According to r2SCAN+rVV10//rev-vdW-DF2, the reaction AlHCl* → AlH* + Cl* on Al/Rh-terminated RhAl(110) (remark: the same calculation in rev-vdW-DF2 missed its lab check; a bond is so stretched that an adsorbate may be little more than its pieces) has a forward activation barrier from the adsorbed reactant of 0.94 eV.
According to ωB97M(2) with measured sublimation enthalpies, the reaction RuF5(g) + 5/6 (CH3)3CNH2(g) → Ru(s) + 5/6 CH3CCH(g) + 5/6 HCN(g) + 5 HF(g) (remark: the same calculation in ωB97M-V missed its lab check) has a reaction enthalpy ΔH at T = 298 K of -1.62 eV.
At the ωB97M-V//ωB97X-D3(BJ) level, the gas-phase silylation RuCl4 + Si2H6 → Ru(SiH3)Cl3 + SiH3Cl (remark: not checked against measurements; a ground state's spin is unsure; a species has a lower, rearranged form) shows a heat of reaction ΔH at 298 K of -141.6 kJ/mol, a molar Gibbs energy change on reaction at 100 °C and a pressure of 1 bar of -150.7 kJ/mol, a molar Gibbs energy change on reaction at 200 °C and a pressure of 1 bar of -153.1 kJ/mol, a molar Gibbs energy change on reaction at 300 °C and a pressure of 1 bar of -155.5 kJ/mol and a molar Gibbs energy change on reaction at 400 °C and a pressure of 1 bar of -157.8 kJ/mol.
According to r2SCAN + a Boltzmann size-effect model, ε1-Cu3Ge in Pmmn ((111) top surface, current in that plane and perpendicular to [10-1], single crystal with fully diffuse surfaces, with the a axis shorter than b) (remark: not checked against measurements; its bulk resistivity comes from a calculation that missed its lab check) has a thin-film resistivity at 295 K and 5 nm thickness of 16.0 μΩ-cm, a thin-film resistivity at 295 K and 10 nm thickness of 11.9 μΩ-cm and a thin-film resistivity at 295 K and 20 nm thickness of 9.69 μΩ-cm.
At the rev-vdW-DF2 level, an adlayer of atomic Cl on Cu(111) (0.9 nm² cell) shows a ΔEf per adsorbate at 8.9 nm^-2 vs. Cl2(g), mean of -1.77 eV, a ΔEf per adsorbate at 10.0 nm^-2 vs. Cl2(g), mean of -1.61 eV and a ΔEf per adsorbate at 12.2 nm^-2 vs. Cl2(g), mean of -1.00 eV.
At the B2GP-PLYP-D3(BJ)//ωB97X-D3(BJ) level, the gas-phase dissociative ionization e⁻ + MoCpCl(CO)2 → MoCp(CO)2⁺ + Cl + 2 e⁻ (remark: not checked against measurements; a ground state's spin is unsure) shows a 0 K thermochemical limit for the reaction of 11.03 eV.
At the HSE06 (relaxed in HSE06) level, an O vacancy in amorphous In2O3 (mean over sites) (remark: a learned potential made the glass; not checked against measurements) shows a lowest vacancy hopping barrier for a single hop in the +2 charge state of 0.61 eV.
At the hybrid DFT (HSE06) level, a missing Si atom in tetragonal HfSiO4 in I4_1/amd (charge +1, spin 3/2, about Cs symmetry, nucleus: O with 1 Si at 1.63 Å and 2 Hf at 2.15 to 2.31 Å, 2.19 Å from the atom with the most spin) (remark: this charge is never the stable one; a lower, rearranged state exists; the state is in doubt; the ground state is unsure; the sign means little, as η is near 1) shows a ¹⁷O quadrupole coupling constant of -3.87 MHz and an asymmetry parameter of the electric-field-gradient (EFG) tensor of 0.96.
According to G0W0@r2SCAN + r2SCAN relaxation energies, vanadium replacing Si in low quartz (SiO2) (remark: less sure for a partly filled d or f shell; the host's gap may be too narrow; not converged with the cell's size; not checked against measurements) has a (+/0) defect level above the top of the valence band of 4.05 eV.
At the RPBE//rev-vdW-DF2 level, Ti(NH)I adsorbed on TiN(100) exposing both N and Ti atoms (remark: the same calculation in rev-vdW-DF2 missed its lab check) shows a formation energy referenced to solid Ti and gas-phase HI, NH3 and H2 of -1.57 eV.
According to DD-r2SCAN, Os replacing Si in β-Si3N4 (net spin moment: 1 μB for charge -1, 0 μB for charge -2, metastable defect configuration for charge -2) (remark: one charge is never the lowest (negative U); a lower electronic state was found) has a (-/2-) defect level above the top of the valence band of 5.27 eV and a (-/2-) defect level below the bottom of the conduction band of 1.68 eV.
According to optB86b-vdW on r2SCAN geometries, Ni diffusion by exchange with a vacancy in cubic ZrN in Fm-3m (Zr-substitutional, in a pair with V_Zr, rich limits at Δμi = 0 or zero vacancy formation energy, whichever is reached first, without other compounds) (remark: the same calculation in r2SCAN missed its lab check; diffusion in real samples may be far faster) has an activation energy of diffusion with equilibrium vacancies, Zr-rich of 5.45 eV and an activation energy of diffusion with equilibrium vacancies, N-rich of 2.63 eV.
At the PBEsol on HSE06 geometries level, a defect pair of La replacing Hf and the H interstitial in monoclinic HfO2 in P2_1/c (charge -1, spin 1/2, about C1 symmetry, nucleus: Hf with 7 O at 2.04 to 2.24 Å, 5.64 Å from the atom with the most spin) (remark: hardly checked against measurements for such a metal; this charge is never the stable one; the orbital term is left out, and may be large; the isotropic part lacks core polarization) shows a ¹⁷⁷Hf Fermi contact hyperfine interaction of 14.9 MHz and a dipolar ¹⁷⁷Hf hyperfine coupling constant T (A∥ = a_iso + 2T) of -0.49 MHz.
According to r2SCAN+rVV10, individual Fe atom on a free-standing 1H-WSe2 membrane with a defect cut from its upper face by removing one W and three Se atoms bonded to it (initial adsorption site, atom arriving from below) has an electrons lost by Fe according to Bader charge analysis of 0.59 e, a Hirshfeld spin population of Fe, N↑ − N↓ of 2.88 μB, a total magnetic moment of 2 μB, a shortest iron–selenium distance of 2.34 Å and a shortest iron–tungsten distance of 2.95 Å.
According to DFT (r2SCAN), an In atom (bonded to 6 O; 2.88 Å from the defect) at interstitial H (charge +1; as a hydroxyl; nearest metals In at 2.4 Å, Ga at 2.7 Å, In at 2.7 Å, In at 2.8 Å and In at 2.9 Å) in amorphous indium gallium oxide with an atomic In:Ga ratio of 3:1 (remark: such values missed their lab check, which had only other elements; a learned potential made the glass) has a ¹¹⁵In quadrupolar coupling constant C_Q of -350 MHz and an EFG tensor asymmetry of 0.67.
At the r2SCAN-D4//ωB97X-D3(BJ) level, the gas-phase dissociative electron attachment e⁻ + Mo(O)Et → MoO + C2H5⁻ (remark: not checked against measurements) shows a 0 K thermochemical limit for the reaction of 3.00 eV.
At the optB88-vdW//rev-vdW-DF2 level, NbI4 adsorbed on Si-terminated NbSi2(10-12) (remark: the same calculation in rev-vdW-DF2 missed its lab check; the surface itself rearranges) shows a chemisorption or physisorption energy (negative if bound) of -3.91 eV and a formation energy (reference species: Nb(s), HI(g), H2(g)) of -6.62 eV.
At the optB88-vdW//rev-vdW-DF2 level, CH3CO* → CH2CO* + H* on Ir(111) precovered with 7.8 CO/nm² (supercell area of 1.03 nm²) (remark: the same calculation in rev-vdW-DF2 missed its lab check on clean surfaces' barriers; the layer rearranges into a higher form than its reference, and a lower one may exist) shows a forward activation barrier from the adsorbed reactant of 1.43 eV, an Ea of the reverse step, with the products adsorbed apart as the reference of 0.74 eV and a ΔΔE_TS (covered − clean, each vs. gas phase) of 0.76 eV.
At the RPBE + Boltzmann transport level, L10 CuAu in P4/mmm (remark: the same calculation in r2SCAN missed its lab check; the lattice has imaginary phonons at 295 K in one or more functionals) shows a phonon-limited electrical resistivity along a at 373 K of 4.19 μΩ-cm, a phonon-limited electrical resistivity along c at 373 K of 4.54 μΩ-cm and a ρph,avg at 373 K (average over directions) of 4.30 μΩ-cm.
According to ωB97M-V//ωB97X-D3(BJ), gas-phase fragmentation of the TiOI⁻ anion to O⁻ and neutral TiI (remark: not checked against measurements; unsure, as CCSD(T) disagrees) has a 0 K dissociation energy of 7.01 eV.
At the RPA+rSE@PBEsol//r2SCAN+rVV10 level, AlCl3 on GaN(0001) with 75% of top Ga sites capped by OH and 25% by H2O (not dissociated, surface concentration 0.95E14 cm-2) (remark: not checked against measurements; the slab has an unscreened polarization field; counts from the monomer, though the vapour can be largely dimers; the surface is metastable, as it has a lower form; a bond of the surface opens) shows an E_slab+ads − E_slab − E_ads,free of -2.70 eV.
According to ωB97M-V/SMD//B3LYP-D4, the second intermediate in the aqueous cleavage of the Si-Ge bond of Si(OSiH3)(GeH3)2-GeH3 (a cluster model of SiGe under its native oxide) by OH⁻ (3 further explicit waters, etchant at 1 mol/L, associative path; at this point: with the bond broken and a new group on the center) has a central Si atomic charge (IAO) of 1.12 e and an IAO charge q(Ge) of the leaving atom of -0.42 e.
At the RPBE//rev-vdW-DF2 level, the reaction CH2OH* → CH2* + OH* on N-terminated ε-TaN(10-11) shows a forward activation barrier from the adsorbed reactant of 0.42 eV.
According to rev-vdW-DF2, atomic Cl on Cl-precovered Rh(111) (7.0 Cl/nm²) (supercell area of 1.01 nm²) has a q_ads (Bader) of -0.35 e, an adsorption-induced work function change of 0.20 eV and an upper end of the adsorbate's harmonic vibrational spectrum of 249 cm^-1.
According to r2SCAN on rescaled PBEsol geometries, a free-standing 0.46 nm diameter [2-1-10] nanowire of Co in P63/mmc (4 atoms per repeat, 300 K, current along the wire) (remark: not checked against measurements) has a ballistic conductance at E − EF = -0.2 eV of 2.98 G₀, a ballistic conductance at E − EF = -0.1 eV of 3.30 G₀, a ballistic conductance at E − EF = +0.1 eV of 3.94 G₀ and a ballistic conductance at E − EF = +0.2 eV of 3.62 G₀.
Experimentally, CaPt5 (P6/mmm) has a = 5.322, c = 4.368 Å. At the DFT (r2SCAN) level, hexagonal CaPt5 in P6/mmm shows a cell parameter a of 5.3513 Å and a c-axis lattice parameter of 4.3885 Å.
At the HSE06 on r2SCAN geometries level, an In atom (bonded to 5 O; 3.72 Å from the defect) at an O vacancy (charge 0; the missing O was bonded to 1 In and 2 Zn; nearest metals In at 1.7 Å, Zn at 1.7 Å, Zn at 2.6 Å, In at 3.5 Å and In at 3.6 Å) in amorphous indium zinc oxide with an atomic In:Zn ratio of 5:1 (remark: such values missed their lab check, which had only other elements; a learned potential made the glass) shows a ¹¹⁵In quadrupolar coupling constant C_Q of 237 MHz.
At the transition-state theory with Eckart tunneling on r2SCAN-D4//ωB97X-D3(BJ) level, the insertion channel of the gas-phase SiH2 + SiH(CH3)3 reaction leading to CH3Si(CH3)2SiH3 (remark: the same calculation in ωB97M-V missed its lab check on rates; in ωB97M-V at 300 °C it's limited by collisions, so only an upper bound; a lower saddle may exist; overstated, as the saddle lies below the reactants; may be far slower at low pressure) shows a log10 rate constant (cm3 molecule-1 s-1, 100 °C, high-P limit) of -9.3, a log10 rate constant (cm3 molecule-1 s-1, 200 °C, high-P limit) of -9.3, a log10 rate constant (cm3 molecule-1 s-1, 300 °C, high-P limit) of -9.2 and a log10 rate constant (cm3 molecule-1 s-1, 400 °C, high-P limit) of -9.2.
According to rev-vdW-DF2, the conversion of adsorbed CH3C(CH2)CH3 and adsorbed oxygen into adsorbed CH3C(CH2)CH2 and adsorbed OH on Mo(111) (remark: this method missed its lab check) has a ΔE‡ from the separately adsorbed reactants of 0.75 eV.
According to r2SCAN ΔSCF on r2SCAN+rVV10 geometries, a surface W atom (bonded to 10 W, and to C and Co of the adsorbate; level with the adsorbate-free surface's top heavy atom) beside reacted CoCp(CO)2 (split into C6H5CoO (on W) and CO (on W)) on W(110) (clean surface) (surface coverage 0.88 nm⁻²) (remark: its lab check passed, but had no case like this; other products may be lower) has a W 4f7/2 core-level binding energy relative to EF (calibrated against one experimental peak) of 31.30 eV, a W 4f7/2 relative binding energy (substrate line set to zero) of -0.09 eV, a W 4f7/2 core-level shift excluding final-state screening, relative to the same line of the substrate of -0.01 eV and a final-state term of ΔEB(W 4f7/2) relative to the substrate peak of -0.08 eV.
At the ωB97M-V//ωB97X-D3(BJ) level, gaseous SiCl2(O2CH) (name: dichloro(formato)silicon) (remark: not checked against measurements) shows an adiabatic electron affinity EA_ad of 3.16 eV.
According to PBE0-D3(BJ)//ωB97X-D3(BJ), the gas-phase conversion of Rh(CH2CHCH2)(CO)2 to Rh(CH3O)(CO)2 via protonolysis by CH3OH with release of CH3CHCH2 (remark: the same calculation in ωB97M-V missed its lab check on activation energies; the saddle lies below the separated products) has an enthalpy of the singlet transition state relative to the separated reactants at 298 K of 46.5 kJ/mol.